First-principles data

We ran GGA-PBEsol on thallium bismuth sulfide (TlBiS2) (R-3m, rhombohedral) (external pressure of 4 GPa) and found that its K0 is 66 GPa. In the lab, TlBiS2 (R-3m) at ambient pressure shows a bulk modulus of 37.6 GPa.
When indium phosphide (InP) is calculated with SCAN, the harmonic average of the effective mass of holes over crystal directions is 0.158 m_0. Measurements on it find a hole mass of 0.42 m_e (density-of-states).
We ran GGA-PBEsol on A15 V3As and found that its crystallographic density Dx is 7.399 g/cm3, its average nearest-neighbor distance is 2.407 Å, its lattice parameter a is 4.676 Å and its average of the 12 shortest interatomic distances from the As site is 2.614 Å. In the lab, it shows a = 4.743 Å (A15).
When gold(I) iodide (AuI) (F-43m, cubic) is calculated with r²SCAN (remark: doubtful), the volume is 34 Å³/atom. In the lab, AuI (P42/ncm) shows a volume of 32.48 Å³/atom (diffraction).
We ran optB88-vdW on BaPd2P2 (I4/mmm) and found that its computed Eg is 0.0 eV.
When lithium (Li) (Im-3m, cubic) (relaxed from bcc) is calculated with GGA-PBEsol, the room-temperature resistivity is 11 μΩ·cm. When it is measured, the resistivity is 9.47 μΩ cm (298 K).
When sodium oxide (Na2O) (Fm-3m, cubic) is calculated with PET-OMat-S (machine-learned potential), the volume is 15 Å³/atom. As measured, it has a volume of 14.25 Å³/atom (diffraction).
We ran GGA-PBEsol on aluminum (Al) (biaxially strained by -0.5% in the (110) plane) and found that its computed Eg is 0.0 eV. Experimentally, unstrained Al (Fm-3m) has a band gap of 0 eV (a metal, no gap).
When InVNAs (P3m1, trigonal) is calculated with LDA (remark: doubtful), the formation enthalpy is -0.3 eV/atom.
We ran MACE-MPA-0+D3(BJ) (machine-learned potential) on Ga2AlN3 (P3m1, trigonal) and found that its volume is 11 Å³/atom.
When hexagonal close-packed titanium (biaxially strained by -1.6% in the (0001) plane) is calculated with r²SCAN, the volume is 17 Å³/atom. As measured, unstrained Ti (P63/mmc) has a volume of 17.66 Å³/atom (diffraction).
When rutile germanium dioxide (-3.6% biaxial strain in (001), no Poisson relaxation) is calculated with CHGNet 0.3.0 (machine-learned potential) (remark: without LO-TO splitting), the highest phonon wavenumber at q = 0 (without LO–TO splitting) is 845 1/cm. In the lab, unstrained GeO2 (rutile, P42/mnm) shows a highest zone-centre phonon of 870 cm⁻¹ (single crystal, nonpolarized backscattering Raman).
We ran GGA-PBE on rock-salt scandium nitride and found that its K0 is 200 GPa. As measured, it has a bulk modulus of 221 GPa (powder, synchrotron XRD in a diamond anvil cell to 53.9 GPa).
We ran GGA-PBEsol on Rb (Im-3m) and found that its mean ρ0 × λ over crystal directions is 24.71 10⁻¹⁶ Ω m².
When HgAl2S4 (Fd-3m, cubic) is calculated with r²SCAN, the computed Eg is 1.8 eV.
We ran EAM (force field) on sodium (Na) (Im-3m, cubic) (biaxially strained by -1% in the (110) plane) and found that its volume is 39 Å³/atom. Measurements on unstrained Na (Im-3m) find a volume of 39.49 Å³/atom (293 K, diffraction).
When rock-salt cesium fluoride is calculated with r²SCAN (remark: doubtful), the electron effective mass is 0.41 m_0.
When t-zirconia (biaxially strained by +2% in the (001) plane) is calculated with GGA-PBEsol, the lattice parameter a is 3.659 Å, the lattice parameter c is 5.137 Å, the crystallographic density Dx is 5.952 g/cm3, the average nearest-neighbor distance is 2.095 Å, the minimum first-shell distance around O is 2.095 Å and the maximum first-shell O–neighbour separation r_max is 2.095 Å. When unstrained ZrO2 (P42/nmc) is measured, a = 3.599, c = 5.159 Å (powder X-ray diffraction). When unstrained ZrO2 (tetragonal, P42/nmc) is measured, the density is 6.1 g/cm³.
We ran GGA-PBEsol on half-Heusler HfNiSi and found that its electron effective mass is 0.60 m_0.
We ran PET-OMAD-S (machine-learned potential) on L10 CuPd (P4/mmm) and found that its volume is 13 Å³/atom. When CuPd (Pm-3m) is measured, the volume is 13.34 Å³/atom (diffraction).
We ran r²SCAN on TaSi (Pm-3m, cubic) and found that its computed Eg is 0.0 eV.
When CaNiF3 (Pm-3m) is calculated with GGA-PBE, the formation enthalpy is -2.2 eV/atom.
When beryllium carbide (Be2C) (Fm-3m, cubic) (uniaxial strain ε = +1.6% along [111]) is calculated with GGA-PBE, the computed minimum direct band gap is 3.832 eV.
When niobium monoboride (NbB) (Cmcm, orthorhombic) (cell parameters taken from WB) is calculated with GGA-PBEsol, the λe-ph is 0.202 and the electron mean free path λ (300 K) is 22.60 nm.
We ran r²SCAN on ScYN2 (P4/nmm, tetragonal) and found that its formation enthalpy is -2.1 eV/atom.
We ran LDA on delafossite copper indium oxide (R-3m, rhombohedral) (external pressure of 6 GPa) and found that its volume is 13 Å³/atom. As measured, CuInO2 (R-3m) at ambient pressure has a volume of 13.60 Å³/atom (diffraction).
When RhCuTi2 (P4/mmm) is calculated with PET-OMat-S (machine-learned potential), the volume is 15 Å³/atom.
When antifluorite rubidium selenide (biaxially strained by +0.75% in the (001) plane) is calculated with HSE06@PBE, the computed minimum direct band gap is 2.914 eV.
When gamma-titanium aluminide (P4/mmm, tetragonal) is calculated with RPBE, the (ρλ)_ab is 8.406 10⁻¹⁶ Ω m² and the product of resistivity and electron mean free path along the c direction is 10.93 10⁻¹⁶ Ω m².
When KRhO2 (R-3m, rhombohedral) is calculated with GGA-PBEsol, the K0 is 130 GPa.
When Hg2ZnSe3 (P3m1, trigonal) is calculated with LDA, the volume is 26 Å³/atom.
When Ga3PSb2 (Imm2) is calculated with PET-OMAD-S (machine-learned potential), the Hill shear modulus is 32.18 GPa, the E_Hill is 81.11 GPa, the Hill-averaged Poisson ratio is 0.260, the empirical Vickers hardness estimate is 4.859 GPa, the longitudinal sound speed in the polycrystalline material is 4.334 km/s and the transverse sound velocity vt of the polycrystalline aggregate is 2.467 km/s.